Computed values

crystal, space group, case, theory, remark, electron affinity [eV], experiment
ordered Sc0.8Al0.2N(010) surface, Immm, 6.7 Å film, LAK, -, 2.81, -
wurtzite AlSb(11-20) surface, -, 6.5 Å film, PBE+D3, -, 4.41, "AlSb (zincblende, F-43m): electron affinity 3.65 eV"
alpha-quartz SiO2(0001) surface, P3_221, 5.5 Å film, HSE06@PBE, -, 4.21, SiO2 (phase not stated): electron affinity 0.9 eV
CdHgZnTe3(010) surface, Imm2, 4.5 Å film, GGA-PBEsol, -, 3.61, -
beta-InGaO3(001) surface, -, 11.8 Å film, GGA-PBEsol, -, 5.96, -
Ga2AlP2As, Cm, "(010) surface, 5.9 Å film", GGA-PBEsol, -, 5.09, -
Bi4SeTe5, -, sheet, r²SCAN, -, 4.38, -
KI, Pm-3m, "(110) surface, 15.4 Å film", PBE+D4, -, 2.00, KI (Fm-3m): electron affinity 1.1 eV
GeSi3, R3m, "(11-20) surface, 3.9 Å film, hydrogen-capped", r²SCAN, -, 2.81, -
B3Al2As5, C2, "(100) surface, 12.4 Å film", HSE06@PBE, -, 3.47, -
chalcopyrite AgInSe2, I-42d, "(110) surface, 6.4 Å film", r²SCAN, -, 4.16, -
Li2NbBiO6(11-20) surface, R-3, 5.3 Å film, PBE0@PBE, -, 5.18, -
Ruddlesden-Popper Ba2ZrS4(100) surface, -, 12.3 Å film, GGA-PBEsol, -, 3.70, -
wurtzite InAs, P63mc, "(11-20) surface, 6.4 Å film", GGA-PBEsol, -, 4.26, InAs (F-43m): electron affinity 4.9 eV
LiCuClBr, P3m1, "(11-20) surface, 7.8 Å film", r²SCAN, -, 2.62, -
beta-TaNO(010) surface, P2_1/c, 5.0 Å film, HSE06@PBE, -, 2.30, -
herzenbergite (SnS), -, "(010) slab, 8.0 Å film", GGA-PBE, -, 4.01, "SnS (Pnma): electron affinity 3.65 eV (single crystal, 300 K, XPS and IPES)"
Cs2O, -, "thin (11-20)-oriented layer, about 8 Å thick", HSE06@PBE, -, 1.26, -
GaAl2Sb2As, Imm2, "(100) surface, 4.3 Å film", HSE06@PBE, -, 3.41, -
ordered ZnS0.5Se0.5(11-20) surface, P3m1, 5.9 Å film, GGA-PBE, -, 3.62, -
alpha-PtO2, P-3m1, "nanosheet, 5 layers", HSE06@PBE, -, 5.23, -
BaTe, -, "(110) film, about 10 Å thick", PBE0@PBE, -, 1.92, -
c-BP(110) surface, -, 8.0 Å film, HSE, -, 4.77, -
ThOSe(100) surface, P4/nmm, 4.0 Å film, r2SCAN+rVV10, -, 3.13, -
Na3Bi, Fm-3m, "(110) surface, 5.4 Å film", GGA-PBE, -, 3.05, -
ordered Sn0.5Ge0.5S0.5Te0.5(010) surface, Cm, 8.4 Å film, GGA-PBE, -, 3.90, -
scheelite-type CaZnF4(001) surface, -, 8.2 Å film, GGA-PBEsol, -, 3.21, -
1T-HfSe2, P-3m1, "sheet, 2 layers", DFT-LDA, -, 5.32, -
GaP(110) surface, -, 7.8 Å film, MS2, -, 4.13, "electron affinity 3.45 eV (single crystal, (110) face, cleaved surface, approximate preliminary value, photoemission)"
Mo3S4SeTe, Cm, "nanosheet, 1 layer", GGA-PBEsol, doubtful, 3.87, -
α-Sn(111) surface, Fd-3m, "11.3 Å film, hydrogen-capped", revPBE+D3(BJ), -, 4.36, -
InGaS2, R3m, "sheet, 2 layers", r2SCAN+D4, doubtful, 4.70, -